First-principles data

Crystal; Symmetry; Case; Functional; Remark; Result; expt.
Ag3Cu(100) surface; P4/nmm, tetragonal; 8.5 Å film; HSE06 hybrid DFT; doubtful: it includes the strain energy of another functional's geometry; surface energy σ 1.0 J/m2; -
RuCoNiAl(100) surface; I-4m2, tetragonal; 3.6 Å film; HSE06 hybrid DFT; doubtful: it includes the strain energy of another functional's geometry; surface energy σ 2.1 J/m2; -
Sr2YRh4Sb3; P-4m2, tetragonal; neutral strontium antisite on the rhodium site (site 3 of 3), 30-atom cell, from the pure elements; DFT (PBEsol); -; defect formation energy 2.7 eV; -
Ti2GaC; R-3m, rhombohedral; -; DFT (PBEsol); -; DOS within ~0.4 eV of EF 0.404 states/eV per atom; -
La2YFe9; R-3m, rhombohedral; neutral iron vacancy (site 2 of 3), 36-atom cell; r2SCAN meta-GGA; -; "DOS within ~0.4 eV of EF 0.797 states/eV per atom; electron spin polarization in an energy window around EF -48.80 %; net magnetic moment of the simulation cell (spin only) 59.04 μ_B; largest local spin magnetic moment μ_spin 2.809 μ_B"; -
Ta3Ru4Al(110) surface; P4/mmm, tetragonal; 6.5 Å film; r2SCAN meta-GGA; -; DOS within ~0.2 eV of EF 0.680 states/eV per atom; -
V4W5; I4/mmm, tetragonal; -; WC; -; DOS within ~0.4 eV of EF 0.818 states/eV per atom; -
Ta4Cu3; P6/mmm; neutral Ta vacancy (14-fold site), 28-atom cell; r2SCAN meta-GGA; -; "average outward displacement of the defect's nearest neighbors -0.089 angstrom; displacement d_max of the most displaced host atom 1.151 angstrom"; -
Ag6GaAl; P4/mmm, tetragonal; substitutional lithium on the silver site (next to 8 Ag and 4 Ga), 1 in 24; r2SCAN+D3(BJ); -; energy of substitution -0.7 eV; -
antifluorite Li2O; -; -; GW (G0W0 from HSE06); -; "theoretical largest Eg near the Fermi energy 7.878 eV; theoretical energy gap between occupied and unoccupied states 7.878 eV"; band gap = 8.0 eV
HfGe(001) surface; Fm-3m, cubic; 5.4 Å film; optB88-vdW; -; work function 4.7 eV; -
BiTaO4; P-1, triclinic; substitutional rhenium on the tantalum site (site 1 of 2), 1 in 4; r2SCAN+rVV10; -; "net magnetic moment of the simulation cell (spin only) 2 μ_B; largest local spin magnetic moment μ_spin 0.987 μ_B"; -
LaCuAlSi2(100) surface; I-4m2, tetragonal; 4.1 Å film; DFT (PBEsol); doubtful; DOS within ~0.2 eV of EF 0.721 states/eV per atom; -
Ti4MoBi; C2/m, monoclinic; substitutional lead on the bismuth site, 1 in 6; HSE06 hybrid DFT; doubtful: it includes the strain energy of another functional's geometry; energy of substitution 0.3 eV; -
Ti3Al3Si2C4; P-3m1, trigonal; -; WC; -; DOS within ~0.4 eV of EF 0.282 states/eV per atom; -
Cd5STe4; I-4m2; -; Stillinger-Weber (force field); -; average volume per atom 32 Å^3/atom; -
VCuGa2; P4/mmm, tetragonal; neutral gallium vacancy, 32-atom cell; r2SCAN meta-GGA; -; DOS within ~0.4 eV of EF 0.412 states/eV per atom; -
SiSb4Te7; P-3m1, trigonal; substitutional germanium on the antimony site (site 1 of 2), 1 in 12; HSE06 hybrid DFT; -; "theoretical largest Eg near the Fermi energy 0.347 eV; theoretical energy gap between occupied and unoccupied states 0.000 eV"; -
Cs2SnPbSe6; P1; -; r2SCAN meta-GGA; -; electron effective mass 0.60 m₀; -
Ga2AsSb; I-42d; (110) surface, 4.2 Å film; DFT (PBEsol); -; ionization energy 5.1 eV; -
Cd3Zn4Te7; P1, triclinic; neutral cadmium vacancy (site 3 of 3), 42-atom cell, from the pure elements; HSE06 hybrid DFT; doubtful: it includes the strain energy of another functional's geometry; defect formation energy 3.4 eV; -
Cu4Sn3Bi; Pmm2, orthorhombic; substitutional cadmium on the bismuth site, 1 in 4; r2SCAN meta-GGA; -; energy of substitution -0.2 eV; -
TiNbCo4Al2; P-4m2, tetragonal; substitutional tantalum on the titanium site, 1 in 4; vdW-DF; -; DOS within ~0.4 eV of EF 0.884 states/eV per atom; -
monoclinic FeAsO4; P21/c; Co substituting for Fe, 1 in 8; r2SCAN meta-GGA; not the ground state; "cell parameter a 5.046 angstrom; cell parameter along the b axis 8.131 angstrom; c-axis lattice parameter 7.957 angstrom; average distance from the impurity site to the 5 nearest atoms 1.936 angstrom; ΔV/V (per-atom volumes) -0.234 %"; -
In2AsSb; P4/nmm, tetragonal; -; r2SCAN+D3(BJ); -; ΔEf -0.1 eV per atom; -
AuCu4Mg3Zn; Fmm2; -; HSE06 hybrid DFT; -; "DOS within ~0.4 eV of EF 0.245 states/eV per atom; mixing enthalpy with respect to I4/mmm AuCu4Zn4 and I4/mmm AuCu4Mg4 -9.772 meV per atom"; -
NbNiSn; P6_3/mmc, hexagonal; -; r2SCAN meta-GGA; -; DOS within ~0.4 eV of EF 0.783 states/eV per atom; -
Sc4Ag2ZnAl; R-3m, rhombohedral; neutral silver antisite on the zinc site, 32-atom cell; r2SCAN+SOC; -; DOS within ~0.4 eV of EF 0.795 states/eV per atom; -
La3CrAl3Ge2; P-62m; (10-10) surface, 6.2 Å film; r2SCAN meta-GGA; -; total magnetic moment per atom 0.5 μB per atom; -
SrNb2V2O11; Cm, monoclinic; substitutional hafnium on the vanadium site (site 1 of 2), 1 in 4; r2SCAN+D3(BJ); -; "net magnetic moment of the simulation cell (spin only) 1 μ_B; largest local spin magnetic moment μ_spin 0.770 μ_B"; -
Cu2HfP2(10-11) surface; P-3m1, trigonal; 8.6 Å film; r2SCAN+SOC; -; work function 5.3 eV; -
Au3Ag2In3; C2/m, monoclinic; substitutional tin on the indium site (next to 4 Ag and 6 Au), 1 in 9; MACE-MPA-0 (machine-learned potential); -; energy of substitution 0.2 eV; -